Measurements on ZnO (Fm-3m) find a bulk modulus of 202.5 GPa (powder, 300 K, high-pressure X-ray diffraction). When rock-salt zinc oxide (space group Fm$\bar{3}$m) is calculated with optB88-vdW, the bulk elastic modulus is 205 GPa.
When K$_{5}$Ba$_{2}$Sb$_{3}$ (space group I4/mmm) is calculated with PET-MAD-S 1.6 (machine-learned potential), the bulk elastic modulus is 15 GPa.
We ran MACE-MPA-0 (machine-learned potential) on TaVC (space group P3m1) and found that its bulk elastic modulus is 248 GPa.
When CaSn$_{3}$SeS$_{3}$ (space group P4/mmm) is calculated with r²SCAN, the bulk elastic modulus is 57 GPa.
When Li$_{2}$TaNbO$_{6}$ (space group Amm2) is calculated with GGA-PBE, the bulk elastic modulus is 69 GPa.
We ran rVV10 on SnPbGe$_{2}$Se$_{4}$ (space group Pm) and found that its bulk elastic modulus is 28 GPa.
When BaSrSnTiO$_{6}$ (space group Pmm2) is calculated with GGA-PBE, the bulk elastic modulus is 127 GPa.
When ordered Mg$_{0.2}$Zn$_{0.8}$O (space group R3m) is calculated with SevenNet-0+D3(BJ) (machine-learned potential), the bulk elastic modulus is 133 GPa.
When GaAl$_{5}$P$_{5}$As (space group Cm) is calculated with PET-MAD-S 1.6 (machine-learned potential), the bulk elastic modulus is 77 GPa.
When CdAu$_{3}$P$_{6}$ (space group C2) is calculated with SevenNet-l3i5 (machine-learned potential), the bulk elastic modulus is 66 GPa.
We ran PET-OMat-S (machine-learned potential) on Al6PSb3As2 (space group Pm) and found that its bulk elastic modulus is 58 GPa.
We ran PET-OMat-S (machine-learned potential) on RuNi$_{7}$Si$_{4}$ (space group C2/m) and found that its bulk elastic modulus is 206 GPa.
When ordered Al$_{0.75}$Ga$_{0.25}$P (space group Pm) is calculated with r²SCAN, the bulk elastic modulus is 90 GPa.
We ran PET-OMAD-S (machine-learned potential) on Li$_{3}$NbTe$_{3}$S (space group R3m) and found that its bulk elastic modulus is 9 GPa.
We ran Stillinger-Weber (force field) on Hg$_{4}$Zn$_{2}$Se$_{2}$STe$_{3}$ (space group Pm) and found that its bulk elastic modulus is 52 GPa.
When InGa2AlSb4 (space group Cm) is calculated with GGA-PBE, the bulk elastic modulus is 43 GPa.
When ZrNiSi$_{2}$ (space group Pmn2$_{1}$) is calculated with PET-OMat-S (machine-learned potential), the bulk elastic modulus is 139 GPa.
We ran PET-OMAD-S (machine-learned potential) on Zr8C3N5 (space group Cmm2) and found that its bulk elastic modulus is 232 GPa.
We ran PBE+D3(BJ) on CaH$_{4}$CdO$_{4}$ (space group P2/m) and found that its bulk elastic modulus is 44 GPa.
We ran GGA-PBEsol on ordered InP$_{0.75}$Sb$_{0.25}$ (space group I$\bar{4}$2m) and found that its bulk elastic modulus is 59 GPa.
When NaAuPb (space group Fmmm) is calculated with GGA-PBEsol, the bulk elastic modulus is 42 GPa.
When CuAu-ordered Ga2AsP (space group P-4m2) is calculated with PBE+D3(BJ), the bulk elastic modulus is 77 GPa.
We ran PBE+D3(BJ) on ordered MgI$_{0.75}$Br$_{1.25}$ (space group Cm) and found that its bulk elastic modulus is 18 GPa.
When InSn3 (space group I4/mmm) is calculated with MACE-MPA-0 (machine-learned potential) (remark: doubtful: it relaxed to a cell whose proportions differ from the given one's by over 8%), the bulk elastic modulus is 43 GPa.